formula  symmetry  case  method  remark  result  measured
rock-salt PbTe  Fm-3m  -  DFT (LDA)  without LO-TO splitting  highest phonon wavenumber at q = 0 (without LO–TO splitting) 55 1/cm  highest zone-centre phonon = 31.69 cm⁻¹ (300 K, zone-centre TO phonon)
ScInAl2N4  I-4  +2.4% uniaxial strain along [001]  DFT-PBEsol  -  avg. transverse strain ε_T -0.905 %  -
L12 PtCo3  -  5 GPa  EAM (force field)  without LO-TO splitting  highest phonon wavenumber at q = 0 (without LO–TO splitting) 292 1/cm  -
trigonal NiCoTe2  P-3m1  under uniaxial strain of +2% in the [0001] direction  DFT-r2SCAN  without LO-TO splitting  highest phonon wavenumber at q = 0 (without LO–TO splitting) 183 1/cm  -
rhombohedral Sn2NaAs2  R-3m  uniaxially strained by +2.4% along [1-100], zero transverse strain  DFT-PBEsol  -  ⟨d_NN⟩ 2.775 Å; minimum first-shell coordination distance d_min of Na 3.093 Å; longest Na–neighbour distance in the first coordination sphere 3.104 Å  -
cubic SnPbSr2O6  Fm-3m  -  MACE-MPA-0 (machine-learned potential)  -  cell volume per atom 14.8 A^3/atom  -
rhombohedral ordered Al0.75In0.25N  R-3m  20 GPa  DFT-PBEsol  -  unit-cell parameter a 2.895 Å; c 28.73 Å; density ρ 6.013 g/cm³; ⟨d_NN⟩ 2.028 Å; mean bond length between the Al site and its 6 nearest neighbours 2.009 Å  -
rhombohedral LiSbTe2  R-3m  -  PET-MAD-S 1.6 (machine-learned potential)  -  E_form -0.51 eV per atom  -
GeSe  -  sheet  DFT-PBEsol  -  EA 3.42 eV  -
tetragonal Fe6PtMn  P4/mmm  -  MACE-MPA-0 (machine-learned potential)  -  E_form 0.01 eV per atom  -
trigonal MoNbS3Se  P3m1  -  PBE+D3(BJ)  -  near-Fermi-level density of states (DOS, window half-width ≈ 0.2 eV) 0.460 states/eV per atom  -
GaSbS3  C2/m  -  PBE+D3(BJ)  -  theoretical E_gap 1.53 eV  -
tetragonal Cd2Cu3Co3N2  P-4m2  +1.6% (001) biaxial strain  DFT-r2SCAN  doubtful  cell volume per atom 11.8 A^3/atom  -
schiavinatoite (BNbO4)  -  -  SevenNet-l3i5 (machine-learned potential)  -  E_form -2.49 eV per atom  -
RhFeO4  -  nanosheet, same cell size and shape as FeCoO4  DFT (LDA)  -  total magnetic moment per atom 0.46 μB per atom  -
orthorhombic Pb2O3 (lead sesquioxide)  Cmcm  under uniaxial strain of -2% in the [100] direction  DFT-PBEsol  -  conduction-band effective mass 0.50 mₑ  -
orthorhombic Mo2Ti2CN  Imm2  -1.6% (100) biaxial strain  DFT-PBEsol  -  longest N–neighbour distance in the first coordination sphere 2.109 Å; lattice strain perpendicular to the (100) planes 0.947 %  -
tetragonal AuFeV2  P4/mmm  4 GPa  DFT-PBEsol  -  unit-cell parameter a 3.110 Å; c 5.426 Å; density ρ 11.22 g/cm³; ⟨d_NN⟩ 2.429 Å; minimum first-shell coordination distance d_min of Fe 2.474 Å; longest Fe–neighbour distance in the first coordination sphere 2.713 Å  -
trigonal WTa3C2  P-3m1  ordering with P-3m1 symmetry, 25% of pairs unlike  DFT-PBE  doubtful: it includes the strain energy of another functional's geometry  relative energy E_rel (reference: P3m1 ordering) -0.162 meV per atom  -
HfAl3  Pm-3m  on the lattice of HfRh3  DFT-r2SCAN  -  near-Fermi-level density of states (DOS, window half-width ≈ 0.2 eV) 0.378 states/eV per atom  -
hexagonal PdMoGe  P-62m  -  PET-OMAD-S (machine-learned potential)  without LO-TO splitting  highest phonon wavenumber at q = 0 (without LO–TO splitting) 288 1/cm  -
PtNi3GeSi  P3m1  -  PET-OMat-S (machine-learned potential)  -  E_form -0.39 eV per atom  -
rock-salt indium monoselenide  -  -  DFT (LDA)  doubtful: it includes the strain energy of another functional's geometry  energy per atom referenced to the C2/m structure 22.23 meV per atom  -
trigonal ordered Ga0.5Al0.5P  P3m1  same cell size and shape as GaAlAs2  DFT-PBE  without LO-TO splitting  highest phonon wavenumber at q = 0 (without LO–TO splitting) 362 1/cm  -